Calculated properties

Crystal, Symmetry, System, Method, Atomic volume [A^3/atom], measured
Er3Ni2ZnB, Fd-3m, -, DFT-PBE, 18.4, -
MgCdZn2O4, "Pm, monoclinic", uniaxially strained by +1% along [001], MACE-MPA-0 (machine-learned potential), 13.4, -
orthorhombic PdSn, -, ε_biax = +1% in the (100) plane, PET-OMat-S (machine-learned potential), 20.0, unstrained PdSn (Pnma): volume 18.74 Å³/atom (diffraction)
trigonal Te, -, ε_biax = -1% in the (10-10) plane, PBE+D3(BJ), 31.5, unstrained Te (P3221): volume 33.77 Å³/atom (diffraction)